Calculated properties

In the lab, BaZn(CN2)2 (Pbca) shows a volume of 15.48 Å³/atom (293 K, diffraction). At the r2SCAN+rVV10 level, BaZn(CN2)2 in Pbca shows a volume of 14.9 Å³ per atom.

According to r2SCANh, Zn12Ge5SiO24 in P1 has a volume of 13.1 Å³ per atom.

At the HSEsol level, OsSn11Ba4O16 in P1 shows a volume of 18.5 Å³ per atom.

According to r2SCAN+rVV10, Al3Zr2C4 in P6_3/mmc has a volume of 11.9 Å³ per atom.

According to r2SCANh, Be8Sn7SiAs12P4 in P1 has a volume of 21.1 Å³ per atom.

According to r2SCAN+rVV10, Zr7N8 in P-1 has a volume of 12.6 Å³ per atom.

Experimentally, Nb4Ag2O11 (Cc) has a volume of 12.12 Å³/atom (diffraction). At the hybrid DFT (HSE06) level, Nb4Ag2O11 in Cc shows a volume of 12.2 Å³ per atom.

At the DFT (r2SCAN) level, PtSbTe in P2_13 shows a volume of 24.0 Å³ per atom.

At the r2SCAN+rVV10 level, Ce2BaO4 in Pnma shows a volume of 17.1 Å³ per atom.

In the lab, AlN (P63mc) shows a volume of 10.43 Å³/atom (diffraction). At the DFT (r2SCAN) level, w-AlN shows a volume of 10.4 Å³ per atom.

According to r2SCAN+rVV10, In2TaTi3 in Cmmm has a volume of 18.2 Å³ per atom.

In experiments on Ca5Ge3O11 (P-1), the volume is 13.60 Å³/atom (diffraction). At the DFT (r2SCAN) level, Ca5Ge3O11 in P-1 shows a volume of 13.7 Å³ per atom.

According to DFT (r2SCAN), BeV10Si2C3 in Cmmm (NSP calculation) has a volume of 10.9 Å³ per atom.

Experimentally, SiAs2 (Pa-3) has a volume of 18.21 Å³/atom (diffraction). According to vdW-DF-cx, orthorhombic SiAs2 in Pbam has a volume of 22.4 Å³ per atom.

At the DFT (r2SCAN) level, Ir2InO6 in P2_1/m shows a volume of 11.5 Å³ per atom.

At the HSE06+D3 level, Te2SeO7 in Pmn2_1 shows a volume of 15.0 Å³ per atom.

According to DFT (r2SCAN), MgY3 in P6_3/mmc has a volume of 30.6 Å³ per atom.

According to hybrid DFT (HSE06), ScLiS2 in R-3m has a volume of 17.8 Å³ per atom.

According to rev-vdW-DF2, SnSCNF in Pnma has a volume of 19.7 Å³ per atom.

According to r2SCAN+rVV10, OsSbS in P2_1/c has a volume of 18.5 Å³ per atom.

At the r2SCAN+rVV10 level, K2SiAs2 in Ibam shows a volume of 28.9 Å³ per atom.

According to hybrid DFT (HSE06), CuErBaS3 in Cmcm has a volume of 22.8 Å³ per atom.

According to r2SCAN+rVV10, OsNd6Te2 in P-62m has a volume of 28.9 Å³ per atom.

Experimentally, TiS2 (C2/m) has a volume of 39.12 Å³/atom (diffraction). At the r2SCAN+rVV10 level, TiS2 in R-3m shows a volume of 21.1 Å³ per atom.

At the r2SCAN0 level, VMg31O32 in Pm-3m shows a volume of 9.1 Å³ per atom.

At the DFT (r2SCAN) level, NdP3O9·3H2O in P-6 shows a volume of 10.6 Å³ per atom.

At the r2SCAN+rVV10 level, GaZnAgTe3 in Cm shows a volume of 29.6 Å³ per atom.

According to DFT (r2SCAN), Fe5Ni in Cmmm has a volume of 11.6 Å³ per atom.

When SmCoGa4 (Cmcm) is measured, the volume is 17.32 Å³/atom (293 K, diffraction). At the DFT (r2SCAN) level, SmCoGa4 in Cmcm shows a volume of 17.1 Å³ per atom.

Experimentally, Sr7Au3 (P63mc) has a volume of 38.00 Å³/atom (diffraction). At the DFT (r2SCAN) level, Sr7Au3 in P63mc shows a volume of 38.5 Å³ per atom.

At the DFT (r2SCAN) level, BaSiP2 in C2/c shows a volume of 24.8 Å³ per atom.

Measurements on BiTe (P-3m1) find a volume of 33.94 Å³/atom (diffraction). At the r2SCAN+rVV10 level, BiTe in P-3m1 shows a volume of 34.9 Å³ per atom.